DFT results

Task: estimate the r2SCAN result for O6 Pb2 Ru1 Sn1 [#123].
Answer: theoretical energy band gap 0.00 eV

Q: What does SevenNet-0 (machine-learned potential) give for O6 Ru1 Sr2 Ti1 [#87] (+3% strain applied along the [001] axis)?
A: The average volume per atom is 12.5 Å3/atom.

Task: estimate the Stillinger-Weber (force field) result for HgZnSe2 [P3m1] (-0.5% biaxial strain in the (0001) plane).
Answer: average volume per atom 25.1 Å3/atom

Task: estimate the CHGNet 0.3.0 (machine-learned potential) result for ordered YSc₀.₅In₀.₂₅Ga₀.₂₅N₂ [#8] (under biaxial strain of -2.4% in the (001) plane).
Answer: average volume per atom 12.9 Å3/atom

As measured, unstrained BeBr2 (Ibam) has a volume of 26.77 Å³/atom (diffraction).
Q: What does PET-OMat-S+D3(BJ) (machine-learned potential) give for beryllium dibromide (BeBr₂) [#72] (-1.2% strain applied along the [001] axis)?
A: The average volume per atom is 26.2 Å3/atom.

Task: estimate the PBEsol result for InGaPAs [P3m1] (-1.6% biaxial strain in the (0001) plane).
Answer: lattice parameter a 3.991 Å, c lattice constant 6.795 Å, calculated density 5.145 g cm⁻³, average distance from each atom to its closest neighbor 2.454 Å, smallest first-neighbour distance of arsenic 2.444 Å and longest center-to-vertex distance in the As coordination polyhedron 2.547 Å

In the lab, SiO2 (P3221) at ambient pressure shows a highest zone-centre phonon of 1157 cm⁻¹ (1.5 K, infrared reflectivity fit).
Q: What does PBEsol give for α-quartz silicon(IV) oxide [#154] (under 6 GPa pressure) (remark: without LO-TO splitting)?
A: The highest-frequency Γ mode without LO–TO splitting is 1123 cm-1.

Task: estimate the rSCAN result for Ag1 Nb1 [#221].
Answer: electronic density of states near the Fermi level (within about 0.2 eV) 0.725 states/eV per atom and average vF 3.574 10⁵ m/s

Task: estimate the r2SCAN result for Al1 As1 Ga2 Li2 [#156] (under biaxial strain of +3% in the (10-10) plane).
Answer: electronic density of states near the Fermi level (within about 0.2 eV) 0.168 states/eV per atom

Q: What does PBE give for lanthanum monoarsenide (LaAs) [#225] (lattice parameters set to LaSb values)?
A: The average distance from each atom to its closest neighbor is 3.273 Å and the mean As-site bond distance (CN = 6) is 3.273 Å.

Task: estimate the MACE-MPA-0 (machine-learned potential) result for Bi1 Na1 Nb2 O6 [#99] (remark: without LO-TO splitting).
Answer: highest-frequency Γ mode without LO–TO splitting 619 cm-1

Task: estimate the PBE result for Bi1 O3 Ru1 [#99].
Answer: electronic density of states near the Fermi level (within about 0.4 eV) 0.542 states/eV per atom